MACE-MPA-0 (machine-learned potential) run on MgSiN2 in P3m1 (remark: without LO-TO splitting) finished: highest-frequency Γ mode without LO–TO splitting = 1022 cm^-1; vs expt.: MgSiN2 (wurtzite-derived orthorhombic, Pna21): highest zone-centre phonon 1026 cm⁻¹ (powder, Raman)
PET-OMat-S (machine-learned potential) run on Na3TaSe4 in I-43m (remark: without LO-TO splitting) finished: highest-frequency Γ mode without LO–TO splitting = 255 cm^-1
DFT-r2SCAN run on hafnium nickel silicide (HfNiSi) in F-43m, under 4 GPa (remark: without LO-TO splitting) finished: highest-frequency Γ mode without LO–TO splitting = 321 cm^-1
PET-MAD-S 1.6 (machine-learned potential) run on K₂Ag₂SeTe in P4mm (remark: without LO-TO splitting) finished: highest-frequency Γ mode without LO–TO splitting = 139 cm^-1
PET-OMat-S (machine-learned potential) run on Fe-Pt-Pd compound Fe₂Pt₃Pd₃ in P4mm (remark: without LO-TO splitting) finished: highest-frequency Γ mode without LO–TO splitting = 204 cm^-1
MACE-MPA-0 (machine-learned potential) run on Bi₂Te₂Se, free-standing 2D crystal, in-plane strain: +2.4%, biaxial (remark: without LO-TO splitting) finished: highest-frequency Γ mode without LO–TO splitting = 182 cm^-1
DFT-PBEsol run on LiGaS2 in P-3m1, +3% biaxial strain in the (0001) plane (remark: without LO-TO splitting) finished: highest-frequency Γ mode without LO–TO splitting = 362 cm^-1
MACE-MPA-0 (machine-learned potential) run on WPI, free-standing 2D crystal, in-plane strain: -3%, biaxial (remark: without LO-TO splitting) finished: highest-frequency Γ mode without LO–TO splitting = 271 cm^-1